Crystal & Symmetry & System & Functional & Remark & Result & measured \\
\hline
VAu2 & Cmcm & - & RPBE & - & V/N 17.3 Å³ per atom & volume = 15.93 Å³/atom (diffraction) \\
kagome-staircase nickel orthovanadate & - & - & revPBE & - & Ni spin moment 1.51 μB & ordered moment = 2.4 μB (single crystal, for Ni, 0.1 K, single-crystal neutron diffraction) \\
α-quartz-type GaAsO4 & P3121 & - & r²SCAN+rVV10 & - & compression modulus 40 GPa & - \\
Mo5Ge3 & P63/mcm & - & AM05 & - & lattice parameter a 7.366 angstrom; c 5.075 angstrom & - \\
C15 HfV2 & Fd-3m & - & LAK & - & E_f 0.02 eV per atom & - \\
Fe2Ge3 & P-4c2 & - & RPBE & - & V/N 14.2 Å³ per atom & - \\
SrO2 & I4/mmm & - & HSEsol & - & lattice parameter a 3.502 angstrom; c 6.558 angstrom & a = 3.56, c = 6.56 Å (C11 type) \\
orthorhombic platinum monosilicide & - & - & r²SCAN+D3 & - & lattice parameter a 5.583 angstrom; lattice constant b 3.591 angstrom; c 5.924 angstrom & a = 5.595, b = 3.603, c = 5.932 Å (diffraction, on the paper's own axes) \\
La3CuO2S3 & Pnma & - & HSE06 & - & lattice parameter a 14.043 angstrom; lattice constant b 3.934 angstrom; c 12.549 angstrom & a = 14.032, b = 3.934, c = 12.521 Å (diffraction, on the paper's own axes) \\
Na3WO4Cl & P4/nmm & - & optB88-vdW & - & calculated direct gap Eg^dir 4.66 eV & - \\
orthoferrite YbFeO3 & Pnma & - & PBE+D3 & - & V/N 10.6 Å³ per atom & volume = 11.01 Å³/atom (diffraction) \\
PbBi2S4 & Pnma & - & AM05, Reuss's bound, as under hydrostatic pressure & it relaxed far from the starting structure & compression modulus 27 GPa & bulk modulus = 51 GPa (galenobismutite, single crystal, third-order Birch-Murnaghan fit to 20.9 GPa, X-ray diffraction under pressure) \\
disodium peroxide (Na2O2) & P-62m & - & optB86b-vdW & - & calculated energy band gap 1.87 eV & - \\
D024 TiPd3 & P63/mmc & - & RPBE & - & E_f -0.63 eV per atom & formation enthalpy = -260 kJ/mol \\
TmZn & Pm-3m & - & BEEF-vdW & - & lattice parameter a 3.529 angstrom & a = 3.514 Å (diffraction) \\
Cs2In2(Te4O10)(TeO3)2 & P-1 & on the r2SCAN structure & r²SCAN0 & - & calculated direct gap Eg^dir 5.42 eV & - \\
uranium disilicide (USi2) & I41/amd & - & OFR2 & in its own antiferromagnetic order & net magnetization 0.00 μ_B/atom & - \\
BeAl6O10 & P21/c & - & SCAN & - & V/N 8.6 Å³ per atom & - \\
TlAgTe2 & I-4m2 & - & PBE & - & E_f -0.03 eV per atom & formation enthalpy = -71.51 kJ/mol (298 K, EMF) \\
chalcopyrite AGS & I-42d & - & r2SCAN & the highest polar mode's & transverse optical phonon frequency at the Γ point 359 cm-1 & - \\
Y3Al5O12 garnet & - & - & RPBE & - & second-order elastic constant C33 280 GPa; second-order elastic constant C44 101 GPa; second-order elastic constant C66 101 GPa & C44 = 115.1 GPa (295 K) \\
ZnB12O14(OH)10 & P21/c & - & revPBE & - & lattice parameter a 11.945 angstrom; lattice constant b 8.797 angstrom; c 8.904 angstrom; beta 101.78 ° & - \\
La3Te4 & I-43d & - & HSE06 & - & V/N 31.9 Å³ per atom & volume = 31.79 Å³/atom (diffraction) \\
SrSn2Se4 & Fdd2 & - & B3LYP & it relaxed far from the starting structure & E_f -0.94 eV per atom & - \\
CeRh3 & Pm-3m & - & SCAN & - & net magnetization 0.00 μ_B/atom & - \\
rutile-type osmium(IV) oxide & - & - & HSE06 & - & calculated energy band gap 0.47 eV & - \\
Ba3ThSe7 & Imm2 & on the r2SCAN+rVV10 structure & G0W0 from r²SCAN & - & calculated energy band gap 2.28 eV & - \\
trichromium silicide (Cr3Si) & Pm-3n & - & revPBE+D3 & - & compression modulus 271 GPa & - \\
GdB6 & Pm-3m & - & PBE0 & - & calculated energy band gap 0.00 eV & - \\
pyrite-type manganese diselenide & - & - & HSEsol & - & V/N 21.5 Å³ per atom & volume = 22.02 Å³/atom (diffraction) \\
cubic rubidium tetrahydridoborate & F-43m & - & revPBE & - & E_f -0.36 eV per atom & RbBH4 (Fm-3m): formation enthalpy = -56.6 kcal/mol (298 K) \\
Ag3CuS2 & I41/amd & - & PBE & - & V/N 19.2 Å³ per atom & volume = 18.41 Å³/atom (diffraction) \\